First-principles data

When monoclinic AuRbI3 (C2/m, No. 12) is calculated with r2SCAN0, the unit cell dimension a is 13.254 Å, the unit cell dimension b is 7.899 Å, the lattice parameter c is 9.175 Å and the unit-cell angle β is 116.90 deg. Experimentally, it has a = 13.447, b = 7.873, c = 8.767 Å (single crystal, 200 K, single-crystal X-ray diffraction, on the paper's own axes).